Computed values

According to PW91, the (110) zinc-blende TaC surface (film 5.0 angstroms in thickness) has a calculated band gap of 0.0 eV.
According to PBE0@PBE, HfMoO5 [Pmn21] has a calculated band gap of 3.2 eV.
At the HSE06@PBE level, NbTaO$_{5}$ [Pmn2$_{1}$] shows a calculated band gap of 3.9 eV.
At the GLLB-SC level, the (010) ZnMgF$_{4}$ surface [Cmmm] (film 13.5 angstroms in thickness) shows a calculated band gap of 7.7 eV.
At the PW91 level, Si2GeO6 [C2] shows a calculated band gap of 4.8 eV.
According to PBE0@PBE, CdZnMg$_{4}$O$_{6}$ [Pm] has a calculated band gap of 4.8 eV.
According to HSE06@PBE, a 2D slab of MoSeTe [Cm] (2-layer-thick film) has a calculated band gap of 1.3 eV.
At the r2SCAN+D3(BJ) level, SnGeSi$_{2}$O$_{8}$ [Immm] shows a calculated band gap of 3.2 eV.
According to vdW-DF2, the (11$\bar{2}$0) Al$_{4}$CuRu surface [R$\bar{3}$m] (film 6.1 angstroms in thickness) has a calculated band gap of 0.0 eV.
According to DFT (PBEsol), a (110) film of Al2Cu (about 12 Å thick) has a calculated band gap of 0.0 eV.
At the DFT-LDA level, Zn$_{2}$HgCdSe$_{3}$S [Pm] (remark: doubtful: the gap is so narrow that the bands may be crossed or inverted) shows a calculated band gap of 0.1 eV.
At the RPBE+D3 level, SbBr$_{3}$ [C2/m] shows a calculated band gap of 2.2 eV.
According to DFT (PBE), Cr$_{2}$MoGe$_{6}$ [C222] (remark: doubtful: the gap is so narrow that the bands may be crossed or inverted) has a calculated band gap of 0.0 eV.
According to HSE03, SnGe$_{2}$SiO$_{8}$ [P$\bar{1}$] has a calculated band gap of 3.5 eV.
At the HSEsol level, Ge$_{2}$BiSbTe$_{5}$ [Cm] shows a calculated band gap of 0.2 eV.
At the GW (G0W0@PBE) level, double perovskite WMgBa$_{2}$O$_{6}$ shows a calculated band gap of 4.4 eV.
According to PBE+U, VScSr$_{2}$O$_{6}$ [I4/m] has a calculated band gap of 1.8 eV.
According to DFT (PBE), a (11$\bar{2}$0) slab of Ga$_{2}$Y (thickness ≈ 13 Å, Si substituted for the outermost Ga) has a calculated band gap of 0.0 eV.
At the PBEsol+D3 level, the (11-20) surface of MgZn3S2Se2 [P3m1] (6.0 Å film) shows a calculated band gap of 2.7 eV.
At the PBE+SOC level, SnCs$_{2}$F$_{6}$ [P$\bar{3}$m1] shows a calculated band gap of 5.2 eV.
According to r2SCAN+D3(BJ), a 2D slab of Ga$_{2}$TeSe [P6$_{3}$mc] (2-layer-thick film) has a calculated band gap of 1.4 eV. Experimentally, GaTe0.5Se0.5 (alloy, monoclinic, C2/m) has a band gap of 1.8 eV (nanostructure, photoluminescence).
At the rev-vdW-DF2 level, a (11$\bar{2}$0) slab of MoB$_{2}$ (thickness t ≈ 11 Å) shows a calculated band gap of 0.0 eV.
According to hybrid DFT (HSE06), the (110) cubic AlP surface (film 7.7 angstroms in thickness) has a calculated band gap of 2.1 eV. In experiments on bulk AlP (F-43m), the band gap is 2.45 eV (300 K, indirect).
At the DFT (PBE) level, LaSiGeTaO$_{8}$ [I$\bar{4}$m2] shows a calculated band gap of 3.1 eV.